Calculated properties

Cr$_3$O$_8$ (Pnnm) by r2SCAN+U → E$_{form}$ -1.65 eV atom⁻¹
LiMn3AsTe2 (P21/m) by r²SCAN → maximum local magnetic moment 4.11 μ_B, magnetic polarization J 0.00 T, FM stabilisation energy against the most favourable competing order -365 meV per magnetic atom
Tl$_2$NaSb (P4/mmm) by r²SCAN → mass per unit volume 8.11 g/cm3, decomposition energy (negative if stable) 76 meV atom⁻¹, E$_{coh}$ 2.11 eV atom⁻¹, density of states at the Fermi level 0.65 per eV per atom
EuO$_2$H (Pmn2$_1$) by r2SCAN+rVV10 → E$_{form}$ -2.44 eV atom⁻¹
TiFeCa$_2$O$_6$ (P$\bar{1}$) by r²SCAN → maximum local magnetic moment 3.06 μ_B, magnetic polarization J 0.00 T, FM stabilisation energy against the most favourable competing order -15 meV per magnetic atom
CaBi2Se2S2 (R-3m) by HSE06+D3 → net spin moment 0.00 μ_B/atom
ordered Na$_{0.75}$Li$_{0.25}$ReO$_4$ (P$\bar{1}$) by HSE06 → calculated direct gap E$_g$^dir 6.16 eV, calculated E$_g$ (with SOC) 6.06 eV, mass per unit volume 4.40 g/cm3, decomposition energy (negative if stable) 7 meV atom⁻¹
MoCrO$_3$ (R$\bar{3}$) by r2SCAN+rVV10 → net spin moment 0.00 μ_B/atom
CoLa$_2$O$_2$S$_2$ (P4$_2$/nmc) by r²SCAN → E$_{form}$ -2.56 eV atom⁻¹
Mn$_5$Ge$_3$N$_8$ (P$\bar{4}$) by r²SCAN → E$_{form}$ -0.39 eV atom⁻¹
Cs$_2$NaBF$_6$ (Amm2) by r²SCAN → rigidity modulus 14.2 GPa, Young modulus 36 GPa
Co$_4$LaSi$_2$B$_2$ (P$\bar{4}$) by PBE → net spin moment 0.00 μ_B/atom
NaZnSb (P4/nmm) by r²SCAN → V/N 24.2 Å³ per atom; vs measured: volume 24.61 Å³/atom (diffraction)
FePS3 (P-1) by r2SCAN+rVV10 → V/N 19.2 Å³ per atom; vs measured: FePS3 (C2/m): volume 19.73 Å³/atom (diffraction)
FeMn$_2$K$_2$S$_4$ (Ibam) by r2SCAN+rVV10 → net spin moment 0.00 μ_B/atom
Ta$_4$GeAs$_3$ (P$\bar{6}$m2) by r²SCAN → calculated E$_{gap}$ 0.00 eV
NaNiSe (P4/nmm) by r2SCAN+rVV10 → maximum local magnetic moment 0.90 μ_B, magnetic polarization J 0.22 T, magnitude of the spin polarization at the Fermi level 100 %, FM stabilisation energy against the most favourable competing order 7 meV per magnetic atom
YGdB$_4$C$_4$ (P4/m) by r²SCAN → bulk modulus K 183 GPa
SrO$_2$H$_2$ (Cmc2$_1$) by r2SCAN+rVV10 → V/N 12.8 Å³ per atom
Sn$_2$Ag$_2$Sr (I4/mmm) by r²SCAN → mass per unit volume 7.00 g/cm3, decomposition energy (negative if stable) -13 meV atom⁻¹, E$_{coh}$ 3.19 eV atom⁻¹, density of states at the Fermi level 0.32 per eV per atom
InNaS$_2$ (R$\bar{3}$m) by r2SCAN+rVV10 → decomposition energy for release of solid S 1.69 eV per S atom, weight loss as sulfur in the first decomposition step 19.1 %
Sn$_2$KBr$_5$ (I4/mcm) by r2SCAN+rVV10 → net spin moment 0.00 μ_B/atom
double perovskite CrMn$_2$SbO$_6$ by a test of r2SCAN+U's magnetic order (no splitting calculated) → HSE06 mean altermagnetic band splitting 0.000 eV
VYKO$_4$ (P4/nmm) by r2SCAN+U → mass per unit volume 4.30 g/cm3
YCuSe2 (P21/c) by HSEsol → E$_{form}$ -1.48 eV atom⁻¹
ZrCuSiAs-type MnLaAsO by r²SCAN → mass per unit volume 6.15 g/cm3, E$_{coh}$ 5.42 eV atom⁻¹
YbSbO$_4$ (I4$_1$/amd) by r²SCAN → net spin moment 0.17 μ_B/atom
tetragonal YOF (P4/nmm) by HSE06 → calculated direct gap E$_g$^dir 6.89 eV; vs measured: YOF (R-3m): band gap 7.2 eV (powder)
Ta$_2$PbO$_6$ (R$\bar{3}$m) by r²SCAN → net spin moment 0.00 μ_B/atom
KClO$_4$ (P4$_1$2$_1$2) by DD-r2SCANH → smallest vertical gap relative to the band gap E$_g$, both from DD-r2SCANH 0.00 eV
LiB$_3$ (P4/mbm) by PBE → net spin moment 0.00 μ_B/atom
NiScAs (Pnma) by PBE → mass per unit volume 6.41 g/cm3, decomposition energy (negative if stable) -83 meV atom⁻¹, E$_{coh}$ 4.97 eV atom⁻¹, density of states at the Fermi level 0.06 per eV per atom